[DFT-HSE06] monoclinic AlInN2 [Pm]: calculated largest energy gap near the Fermi level = 2.237 eV, calculated electronic gap between occupied and empty levels = 2.237 eV; vs observed: Al0.5In0.5N (alloy, wurtzite, P63mc): optical gap = 2.56 eV (film, sputtered on sapphire, degenerate n-type 10^20-10^21 cm-3, Burstein-Moss shifted)
[r²SCAN+D3(BJ)-ATM] monoclinic ZrO2 [P21/c], Lu substituting for Zr, 6.25% Lu: calculated largest energy gap near the Fermi level = 4.066 eV, calculated electronic gap between occupied and empty levels = 0.000 eV; vs observed: undoped ZrO2 (P21/c): band gap = 5.5 eV
[evGW0@r²SCAN] trigonal AlGa4N6Sc [P3m1]: calculated largest energy gap near the Fermi level = 3.804 eV, calculated electronic gap between occupied and empty levels = 3.804 eV
[PBEsol+D3] Bi2SiO5 [Cmc21]: calculated largest energy gap near the Fermi level = 2.727 eV, calculated electronic gap between occupied and empty levels = 2.727 eV